DFT results

crystal & space group & case & lab value & theory & remark & result \\
\hline
Cd4 Hg1 S2 Se3 & R3m, rhombohedral & - & - & PET-OMAD-S (machine-learned potential) & - & bulk elastic modulus 54 GPa \\
As1 B1 Si2 & I-42d, tetragonal & -0.75% biaxial strain in the (001) plane & - & PBEsol & - & lowest zone-center optical phonon frequency (negative if imaginary) 142.8 cm^-1 \\
L21 TaFe2Al & - & +1.6% biaxial strain in the (110) plane & - & EAM (force field) & - & atomic volume 14 Å³ per atom \\
Co3 Ru3 Ta2 & Fmmm, orthorhombic & - & - & optPBE-vdW & - & atomic volume 14 Å³ per atom \\
Cu1 Pt1 Rh1 Ta1 & F-43m, cubic & - & - & PET-OMat-S (machine-learned potential) & doubtful: the cell is unstable against strain in DFT & elastic stiffness c11 115.2 GPa; elastic stiffness c12 269.9 GPa; elastic stiffness c44 95.10 GPa \\
C1 N3 Ta1 Ti3 & P-6m2, hexagonal & - & - & HSE06 & doubtful & density of electronic states g(E) within roughly 0.2 eV on either side of the Fermi level 0.385 states/eV per atom \\
Hf4ZrN4 & I4/m & - & - & TM & - & calculated band gap Eg 0.0 eV \\
KIrS2 & R3m & - & - & r2SCAN & - & E_f -0.9 eV per atom \\
C49 titanium disilicide & Cmcm, orthorhombic & - & TiSi2 (Fddd): volume 14.14 Å³/atom (diffraction) & HSE12s+SOC & - & atomic volume 14 Å³ per atom \\
Cd4SiGeO8 & F-43m & - & - & PBEsol & - & electron effective mass 0.21 m₀ \\
Al1 N2 Sc1 & R3m, rhombohedral & +2% uniaxial strain along [0001] & - & LDA & - & calculated minimum direct energy gap 3.072 eV \\
HfIn3N4 & Pm-3m & -0.8% biaxial strain in the (110) plane & - & HSE06 & - & calculated band gap Eg 0.0 eV \\